{"formula": "LiRhPdAs", "sg": "P4/nmm, No. 129", "xc": "r2SCAN", "density [g/cm³]": 8.99, "energy relative to competing phases [meV/atom]": 93, "E_coh per atom [eV atom⁻¹]": 4.01, "DOS at the Fermi level [per eV per atom]": 0.54}
{"formula": "half-Heusler LiMgP", "sg": "F-43m, No. 216", "xc": "r2SCAN", "average volume per atom [Å³ per atom]": 17.9}
{"formula": "scheelite SrWO4", "sg": "I41/a", "xc": "r2SCANh", "average volume per atom [Å³ per atom]": 14.6}
{"formula": "Pd4Pt8Te5", "sg": "I4/mmm, No. 139", "xc": "r2SCAN", "magnetic moment per atom [Bohr magnetons per atom]": 0.00}
{"formula": "YInTe2", "sg": "R-3m, No. 166", "xc": "r2SCAN+rVV10", "first-stage gravimetric tellurium release capacity [%]": 13.9}
{"formula": "BaSrIrH5", "sg": "Imm2, No. 44", "xc": "r2SCAN", "density [g/cm³]": 5.76, "energy relative to competing phases [meV/atom]": 14, "E_coh per atom [eV atom⁻¹]": 3.50}
{"formula": "rubidium tetrafluorozincate", "sg": "Pnma, No. 62", "xc": "r2SCAN+rVV10", "magnetic moment per atom [Bohr magnetons per atom]": 0.00}
{"formula": "PrB2O4Cl", "sg": "P-1, No. 2", "xc": "r2SCAN+rVV10", "shear modulus μ [GPa]": 41, "E [GPa]": 107}
{"formula": "Y2NiIr", "sg": "Amm2, No. 38", "xc": "r2SCAN", "computed energy gap [eV]": 0.00}
{"formula": "SrAl4Te7", "sg": "Pmn21", "xc": "r2SCAN+rVV10", "density [g/cm³]": 4.43, "energy relative to competing phases [meV/atom]": 58, "E_coh per atom [eV atom⁻¹]": 3.62}
{"formula": "KAlS2", "sg": "P212121, No. 19", "xc": "r2SCAN", "magnetic moment per atom [Bohr magnetons per atom]": 0.00}
{"formula": "Ge3B4O8S4", "sg": "P1, No. 1", "xc": "PBE", "average volume per atom [Å³ per atom]": 27.6}
{"formula": "sodium cobalt orthosilicate", "sg": "Pc, No. 7", "xc": "r2SCAN+U", "density [g/cm³]": 3.24, "energy relative to competing phases [meV/atom]": -13}
{"formula": "Rb2Pb2S3", "sg": "C2/c, No. 15", "xc": "r2SCAN+rVV10", "density [g/cm³]": 5.07, "energy relative to competing phases [meV/atom]": -15, "E_coh per atom [eV atom⁻¹]": 3.40}
{"formula": "chalcopyrite silver aluminum diselenide", "sg": "I-42d, No. 122", "xc": "HSE06", "formation energy [eV atom⁻¹]": -0.77}
{"formula": "K2Cr2NF5", "sg": "P4/mmm, No. 123", "xc": "r2SCAN+U", "average volume per atom [Å³ per atom]": 12.6}
{"formula": "tungsten(VI) chloride", "sg": "Cm, No. 8", "xc": "r2SCAN+D4", "magnetic moment per atom [Bohr magnetons per atom]": 0.00}
{"formula": "Ba2InS3Br", "sg": "Amm2, No. 38", "xc": "r2SCAN+rVV10", "magnetic moment per atom [Bohr magnetons per atom]": 0.00}
{"formula": "Bi2TeSe2", "sg": "P3m1, No. 156", "experimental value": "Bi2TeSe2 (R-3m): volume = 29.43 Å³/atom (diffraction)", "xc": "r2SCAN+rVV10", "average volume per atom [Å³ per atom]": 31.6}
{"formula": "Rb2ScF5", "sg": "P4/mmm, No. 123", "xc": "r2SCAN", "average volume per atom [Å³ per atom]": 20.3}
{"formula": "YbMgGa", "sg": "Pnma, No. 62", "xc": "r2SCAN", "magnetic moment per atom [Bohr magnetons per atom]": 0.00}
{"formula": "Mg2NiH4", "sg": "C2/c", "experimental value": "band gap = 1.68 eV (low-temperature monoclinic, powder, resistivity and reflection)", "xc": "DD-r2SCANH", "computed energy gap [eV]": 2.83}
{"formula": "Tl2Ag2ICl3", "sg": "Fmm2, No. 42", "xc": "r2SCAN+rVV10", "magnetic moment per atom [Bohr magnetons per atom]": 0.00}
{"formula": "CsLiCl2", "sg": "P4/nmm, No. 129", "xc": "optB86b-vdW", "density [g/cm³]": 3.16, "energy relative to competing phases [meV/atom]": 0}